TlIn$_{3}$Sb$_{4}$ (space group P3m1) / SevenNet-0 (machine-learned potential) / lowest optical-branch frequency at the BZ center (negative for an imaginary mode): 21.75 cm^-1
AgAu$_{2}$ (space group Immm) / EAM (force field) / lowest optical-branch frequency at the BZ center (negative for an imaginary mode): 68.94 cm^-1
GeC (germanium carbide) (space group R-3m), lattice fixed to that of SiC / PET-OMAD-S (machine-learned potential) / lowest optical-branch frequency at the BZ center (negative for an imaginary mode): 125.3 cm^-1
Cd$_{2}$Zn$_{2}$S$_{3}$Te (space group Pmmm) / SevenNet-l3i5 (machine-learned potential) / lowest optical-branch frequency at the BZ center (negative for an imaginary mode): -137.4 cm^-1
ordered W$_{0.5}$Mo$_{0.5}$Se$_{2}$, two-dimensional crystal / PET-MAD-S 1.6 (machine-learned potential) / lowest optical-branch frequency at the BZ center (negative for an imaginary mode): 101.5 cm^-1
tetragonal perovskite barium metatitanate, -0.5% equibiaxial strain in (100) / r2SCAN / lowest optical-branch frequency at the BZ center (negative for an imaginary mode): -151.8 cm^-1 / ε$_{∞}$ (isotropic average): 5.495 / long-wavelength refractive index n$_{∞}$ averaged over polarisation directions: 2.344; vs experiment: unstrained BaTiO3 (P4mm): electronic permittivity = 5.4, refractive index = 2.4 (average)
ordered CoGe$_{0.25}$Si$_{0.75}$ (space group R3), [0001] axis strained uniaxially by +1% / PBEsol / lowest optical-branch frequency at the BZ center (negative for an imaginary mode): 181.7 cm^-1
LuScTa$_{2}$O$_{8}$ (space group P2) / MACE-MPA-0+D3(BJ) (machine-learned potential) / lowest optical-branch frequency at the BZ center (negative for an imaginary mode): 93.32 cm^-1
MgZnFe$_{2}$F$_{10}$ (space group C2) / SevenNet-0 (machine-learned potential) (remark: not the ground state) / lowest optical-branch frequency at the BZ center (negative for an imaginary mode): 15.26 cm^-1
Al$_{2}$S$_{3}$ (dialuminum trisulfide) (space group Cc), lattice fixed to that of Ga$_{2}$S$_{3}$ / r2SCAN / lowest optical-branch frequency at the BZ center (negative for an imaginary mode): 87.77 cm^-1
NbSn2S6 (space group P-3m1), at 6 GPa / rVV10 / lowest optical-branch frequency at the BZ center (negative for an imaginary mode): 41.27 cm^-1
AuAg$_{2}$Sn (space group P-6m2) / MACE-MPA-0 (machine-learned potential) / lowest optical-branch frequency at the BZ center (negative for an imaginary mode): 40.86 cm^-1
CdZnSSe (space group P3m1), -0.75% equibiaxial strain in (0001) / Stillinger-Weber (force field) / lowest optical-branch frequency at the BZ center (negative for an imaginary mode): 93.84 cm^-1
TaMoGe2Si2 (space group Amm2) / MACE-MPA-0 (machine-learned potential) / lowest optical-branch frequency at the BZ center (negative for an imaginary mode): 120.7 cm^-1
beta-zirconium chloronitride, at a pressure of 4.5 GPa / PBE+D3(BJ) / lowest optical-branch frequency at the BZ center (negative for an imaginary mode): 133.9 cm^-1 / ε$_{∞}$ (isotropic average): 6.022 / long-wavelength refractive index n$_{∞}$ averaged over polarisation directions: 2.454 / n$_{e}$ − n$_{o}$: -0.388; vs experiment: ZrNCl (R-3m) at ambient pressure: electronic permittivity = 5 (in the basal plane, optical reflectivity)
Ni4GeSi3 (space group Cmc21) / PET-OMat-S (machine-learned potential) (remark: doubtful: it relaxed to a cell whose proportions differ from the given one's by over 8%) / lowest optical-branch frequency at the BZ center (negative for an imaginary mode): 91.83 cm^-1
SrAl$_{2}$SnO$_{6}$ (space group I-42m) / SevenNet-0 (machine-learned potential) / lowest optical-branch frequency at the BZ center (negative for an imaginary mode): -205.3 cm^-1
tetrataenite (NiFe), -4.5% equibiaxial strain in (001) / PET-OMat-S (machine-learned potential) / lowest optical-branch frequency at the BZ center (negative for an imaginary mode): 233.2 cm^-1
β-trisilicon tetranitride / r2SCAN / lowest optical-branch frequency at the BZ center (negative for an imaginary mode): 185.3 cm^-1
AlNbO$_{4}$ (aluminum orthoniobate) (space group P-4m2) / SevenNet-0 (machine-learned potential) / lowest optical-branch frequency at the BZ center (negative for an imaginary mode): -91.42 cm^-1
LiNbO3-type magnesium metasilicate / rigid-ion Morse (force field) / lowest optical-branch frequency at the BZ center (negative for an imaginary mode): 200.0 cm^-1
Al$_{3}$PAs$_{2}$ (space group Imm2) / PBEsol / lowest optical-branch frequency at the BZ center (negative for an imaginary mode): 92.12 cm^-1 / ε$_{∞}$ (isotropic average): 9.125 / long-wavelength refractive index n$_{∞}$ averaged over polarisation directions: 3.021
θ-aluminum(III) oxide (space group C2/m) / PET-OMAD-S (machine-learned potential) / lowest optical-branch frequency at the BZ center (negative for an imaginary mode): 192.1 cm^-1
rutile vanadium(IV) oxide / PBE / lowest optical-branch frequency at the BZ center (negative for an imaginary mode): -263.8 cm^-1